Simulation summary

DFT-PBEsol gives CoNb3S6 (space group P6322) (+1.5% biaxial strain in the (0001) plane) an a-axis lattice constant of 5.767 Å, a unit-cell edge length c of 11.33 Å, a ρ of 5.393 g/cm^3, a nearest-neighbor distance averaged over all atoms of 2.343 Å, a distance from sulfur to the closest atom in its first coordination shell of 2.292 Å and a longest S–neighbour distance in the first coordination sphere of 2.484 Å. Experiment gives unstrained CoNb3S6 (P6322) a density of 5.14 g/cm³ (X-ray). Experiment gives unstrained CoNb3S6 (ordered 2s-NbS2 superstructure, P6322) a = 5.768, c = 11.886 Å (X-ray powder diffraction).
HSE06@PBE predicts that an ultrathin sheet of SnSb2S2Te2 (-1% biaxial strain in its plane) has a calculated band-gap energy of 0.56 eV.
MACE-MPA-0 (machine-learned potential) gives In2AlNSb2 (space group I-4m2) (-3% biaxial strain in the (001) plane) an average volume per atom of 25.6 A^3/atom.
DFT-PBE predicts that Pt2GeSi (space group Pm, No. 6) (at 6 GPa) has a DOS near E_F (about ±0.4 eV) of 0.247 states/eV per atom.
DFT-PBEsol gives γ-TiAl (space group P4/mmm) a softest optical mode frequency at q = 0 (negative if unstable) of 271.5 cm^-1.
DFT-PBE gives hexagonal CrSi2 (+3% uniaxial strain along [0001]) (remark: without LO-TO splitting) a maximum zone-center phonon frequency (no LO-TO splitting) of 447 cm^-1. Experimentally, CrSi2 (P6222) has a highest zone-centre phonon of 456 cm⁻¹ (the highest Raman-active mode, at 295 K, by Raman spectroscopy, on a single crystal).
DFT-PBE predicts that LaLuTa2O8 (space group P2) has an average volume per atom of 13.3 A^3/atom.
PET-MAD-S 1.6 (machine-learned potential) predicts that Ti3Cr3S (space group Cm, No. 8) has an average volume per atom of 14.0 A^3/atom.
rev-vdW-DF2 predicts that AuInO2 (space group P4mm, No. 99) has an average volume per atom of 14.1 A^3/atom.
PBEsol+D3(BJ) predicts that GaAl3As4 (space group Pm, No. 6) has a m_h* (harmonic average over directions) of 0.206 m_0.
DFT-PBE predicts that MnFe2Ni2 (space group P4/mmm, No. 123) (-1.5% uniaxial strain along [001]) (remark: doubtful) has an average strain perpendicular to the loading direction of 0.676 %.
DFT-r2SCAN gives NaCoV2O6 (space group C2/m, No. 12) a maximum local spin moment of 1.010 Bohr magnetons.
DFT-PBE gives GaTaO4 (space group I41/amd) (on the lattice of AlTaO4) a calculated band-gap energy of 3.91 eV. As measured, unstrained GaTaO4 (P2/c) has a band gap of 4.61 eV (powder, diffuse reflectance).
DFT (LDA) gives half-Heusler ZrCoBi an average volume per atom of 18.9 A^3/atom.
DFT-PBE gives TiVNbCo9 (space group P4mm) an average volume per atom of 11.4 A^3/atom.
PET-MAD-S 1.6 (machine-learned potential) predicts that RbSrBi (space group Imm2, No. 44) has an average volume per atom of 43.3 A^3/atom.
PBE+D3(BJ) gives Ga5Al3Se8 (space group P3m1, No. 156) a formation enthalpy of -0.60 eV per atom.
DFT-PBEsol predicts that SnSiS2Se2 (space group C2) has an a-axis lattice constant of 8.158 Å, a b-axis lattice constant of 9.448 Å, a unit-cell edge length c of 5.693 Å, a ρ of 3.864 g/cm^3, a nearest-neighbor distance averaged over all atoms of 2.232 Å and a conventional-cell β of 133.8 degrees.
DFT (LDA) gives ZrMoTe4 (space group P-6m2, No. 187) (+3% biaxial strain in the (0001) plane) an average volume per atom of 27.8 A^3/atom.
DFT-PBEsol gives GaAlN2 (space group R3m, No. 160) (-0.75% uniaxial strain along [11-20]) an E_strain of 0.583 meV atom⁻¹ and a longitudinal stress in uniaxial tension (+) or compression (−) of -2.236 GPa.
PBE0 predicts that Ti2Si3C5 (space group P3m1) (at 8 GPa) has a calculated direct band gap of 2.626 eV.
HSE03 gives LaCrTeO6 (space group P-31m) a calculated band-gap energy of 0.00 eV.
DFT-PBEsol gives vacancy-ordered double perovskite Cs2SnBr6 (space group Fm-3m) a Hill shear modulus of 6.14 GPa, a Hill Young's modulus E_H of 15.55 GPa, an elastic stiffness c11 of 16.88 GPa, an elastic stiffness c12 of 8.14 GPa and an elastic stiffness c44 of 7.72 GPa.
DFT-PBE predicts that KYHf2O6 (space group Fm-3m, No. 225) has a ρ of 6.910 g/cm^3, a nearest-neighbor distance averaged over all atoms of 2.229 Å, an a-axis lattice constant of 8.235 Å and an average nearest-neighbor distance at the 12-coordinate Y site of 2.912 Å.